{"formula": "TaSiC2", "sg": "P63mc", "case": "at 3 GPa", "xc": "r2SCAN", "computed bandgap [eV]": 0.00}
{"formula": "TiC", "sg": "P6_3/mmc, No. 194", "case": "lattice fixed to that of TiN", "xc": "PBE", "computed bandgap [eV]": 0.00}
{"formula": "CdS", "sg": "P6_3/mmc, No. 194", "case": "+2% [11-20] uniaxial strain", "expt.": "unstrained CdS (phase not stated): band gap = 2.43 eV (298 K, direct, bulk value)", "xc": "GW (G₀W₀@PBE)", "computed bandgap [eV]": 1.37}
{"formula": "Ge2InGaSe5", "sg": "P3m1, No. 156", "xc": "r2SCAN", "computed bandgap [eV]": 0.00}
{"formula": "SnSi3CGe3", "sg": "Cm, No. 8", "xc": "PBEsol", "computed bandgap [eV]": 0.00}
{"formula": "ordered Cd0.25Zn0.75Se", "sg": "P3m1, No. 156", "case": "lattice fixed to that of CdZn3S4", "expt.": "Cd0.25Zn0.75Se (alloy, F-43m): band gap = 2.46 eV (film, 15 K, photoluminescence)", "xc": "PBEsol", "computed bandgap [eV]": 1.03}
{"formula": "YTaO4", "sg": "I-4m2, No. 119", "expt.": "YTaO4 (phase not stated): optical gap = 5.0 eV (luminescence excitation spectrum)", "xc": "PBE", "computed bandgap [eV]": 2.61}
{"formula": "VCoSi", "sg": "F-43m, No. 216", "xc": "revPBE", "computed bandgap [eV]": 0.58}
{"formula": "WMoS2Se2", "case": "sheet, +0.75% biaxial strain in its plane", "xc": "HSE06@PBE", "computed bandgap [eV]": 1.93}
{"formula": "BAlN2", "sg": "P-4m2, No. 115", "xc": "RPBE", "computed bandgap [eV]": 3.09}
{"formula": "ordered In0.5Ga0.5S", "sg": "P-6m2, No. 187", "xc": "LDA", "computed bandgap [eV]": 0.79}
{"formula": "AgCuHgI4", "sg": "P222, No. 16", "case": "(001) in-plane biaxial strain of +2%", "xc": "HSEsol", "computed bandgap [eV]": 1.52}